{"formula": "AgNiS2", "sg": "P63/mmc", "xc": "DFT (PBEsol)", "mean atomic volume [Å³/atom]": 16.9}
{"formula": "RuNi₂Cu₅", "sg": "C2/m", "xc": "MACE-MPA-0 (machine-learned potential)", "mean atomic volume [Å³/atom]": 12.0}
{"formula": "CaAg₂S₄", "sg": "I4₁/a", "xc": "optPBE-vdW", "mean atomic volume [Å³/atom]": 21.8}
{"formula": "WMo₂Se₄Te₂", "sg": "P3m1", "case": "+1.2% uniaxial strain parallel to [112̄0]", "xc": "rev-vdW-DF2", "mean atomic volume [Å³/atom]": 22.9}
{"formula": "CsSrCO₃F", "sg": "P6̄m2", "case": "-3% (112̄0) biaxial strain", "xc": "r2SCAN meta-GGA", "mean atomic volume [Å³/atom]": 17.0}
{"formula": "MgFeCu₂N", "sg": "P4/mmm", "xc": "TM", "mean atomic volume [Å³/atom]": 11.8}
{"formula": "PtN2O2", "sg": "R-3m", "case": "+2.4% uniaxial strain along [1-100]", "xc": "r2SCAN+D3(BJ)", "mean atomic volume [Å³/atom]": 13.6}
{"formula": "TiHfN₂", "sg": "R3̄m", "case": "P = 4 GPa", "xc": "r2SCAN meta-GGA", "mean atomic volume [Å³/atom]": 10.4}
{"formula": "IrCo3Ni", "sg": "Imm2", "xc": "MACE-MPA-0 (machine-learned potential)", "mean atomic volume [Å³/atom]": 11.9}
{"formula": "LiIn7", "sg": "Fm-3m", "xc": "r2SCAN meta-GGA", "mean atomic volume [Å³/atom]": 24.8}
{"formula": "NiPdSe₂", "sg": "Pnnm", "xc": "r2SCAN meta-GGA", "mean atomic volume [Å³/atom]": 17.1}
{"formula": "RuBi₂", "sg": "Pnnm", "xc": "DFT (PBEsol)", "mean atomic volume [Å³/atom]": 23.5}
{"formula": "Cr2MoCo5", "sg": "Cmmm", "xc": "HSE06 hybrid DFT", "mean atomic volume [Å³/atom]": 10.8}
{"formula": "Zn₃SeTe₂", "sg": "C222", "xc": "PET-OMAD-S (machine-learned potential)", "mean atomic volume [Å³/atom]": 23.5}
{"formula": "MgLa₂SiSe₆", "sg": "R3̄", "xc": "SevenNet-0 (machine-learned potential)", "mean atomic volume [Å³/atom]": 25.7}
{"formula": "rutile TiO2", "sg": "P42/mnm", "xc": "rigid-ion Morse (force field)", "mean atomic volume [Å³/atom]": 10.5, "measured": "volume = 10.41 Å³/atom (diffraction)"}
{"formula": "Zr₄S₅Se₂Te", "sg": "P3m1", "case": "P = 2 GPa", "xc": "rev-vdW-DF2", "mean atomic volume [Å³/atom]": 22.6}
{"formula": "Al₅GaPN₂Sb₃", "sg": "Cm", "xc": "r2SCAN meta-GGA", "mean atomic volume [Å³/atom]": 20.2}
{"formula": "MgB₄", "sg": "Pnma", "case": "+1.2% (100) biaxial strain", "xc": "HSE06 hybrid DFT", "mean atomic volume [Å³/atom]": 9.0, "measured": "unstrained MgB4 (Pnma): volume = 9.04 Å³/atom (diffraction)"}
{"formula": "Sr₂CuSb", "sg": "Fm3̄m", "xc": "r2SCAN meta-GGA", "mean atomic volume [Å³/atom]": 30.2}
{"formula": "Zr3S2Se2Te2", "sg": "P-3m1", "case": "P-3m1 order with 17% unlike pairs", "xc": "rev-vdW-DF2", "mean atomic volume [Å³/atom]": 25.8}
{"formula": "GaAl3P2As2", "sg": "Amm2", "case": "-1.6% biaxial strain in the (010) plane", "xc": "GFN1-xTB (tight binding)", "mean atomic volume [Å³/atom]": 21.4}
{"formula": "YNiCu", "sg": "Pmma", "xc": "r2SCAN+rVV10", "mean atomic volume [Å³/atom]": 17.5}
{"formula": "K₂NaLaF₆", "sg": "I4/m", "case": "-1.5% (001) biaxial strain", "xc": "r2SCAN meta-GGA", "mean atomic volume [Å³/atom]": 17.1}